Simulation summary

| Crystal | Symmetry | System | experiment | Method | ΔE$_f$ [eV per atom] |
|---|---|---|---|---|---|
| Ti$_2$In$_{0.25}$Ga$_{0.75}$N | P6$_3$/mmc | random alloy | - | r²SCAN | -1.29 |
| Al$_3$RuC$_3$ | R$\bar{3}$m | random alloy | - | r²SCAN | 0.12 |
| ZrMn$_{0.5}$V$_{0.5}$P | Pnma | random alloy | - | r²SCAN | -1.13 |
| MoO$_2$ | R3m | - | MoO2 (monoclinic, P21/c): formation enthalpy = -587.3 kJ/mol (298 K) | r2SCAN+U+rVV10 | -1.77 |
| EuPdP | P6$_3$/mmc | - | - | r²SCAN | -1.22 |
| C49-TiSi$_2$ | - | - | TiSi2 (Fddd): formation enthalpy = -171 kJ/mol (solute-solvent drop calorimetry) | r²SCAN | -0.55 |
| Pb$_2$ZrTiO$_6$ | R3m | - | - | r²SCAN | -2.61 |
| Zr$_5$CN$_4$ | R$\bar{3}$m | - | - | r²SCAN | -1.77 |